Simulation summary

Q: What does HSE06 give for InGa2N3 (Cmc2_1, #36)?
A: The calculated band gap is 2.2 eV.

Q: What does HSE06 give for BiScS3 (R3c, #161)?
A: The calculated band gap is 2.4 eV.

Q: What does an optimally tuned hybrid with spin-orbit coupling give for ZnAlAsSe (R3m, #160)?
A: The calculated band gap is 2.7 eV.

Task: estimate the HSE06 result for Ba2In2O5 (Pbca, #61).
Answer: calculated band gap 3.4 eV
In experiments on Ba2In2O5 (Ima2), the optical gap is 2.94 eV (at an unstated temperature, by diffuse reflectance spectroscopy, on a polycrystal).

Q: What does HSE06 give for Rb2HfO3 (Pnma, #62)?
A: The calculated band gap is 5.0 eV.

Q: What does r²SCANh give for wolframite-type MgWO4 (P2/c)?
A: The calculated band gap is 4.7 eV.
When MgWO4 (P2/c) is measured, the band gap is 4.06 eV (wolframite, direct, optical absorption).

Task: estimate the HSE06 result for Rb2Tl12Te7 (P-6, #174).
Answer: calculated band gap 1.0 eV

Task: estimate the HSE06 result for Ba4Zr3TiO12 (P4/mmm, #123).
Answer: calculated band gap 3.3 eV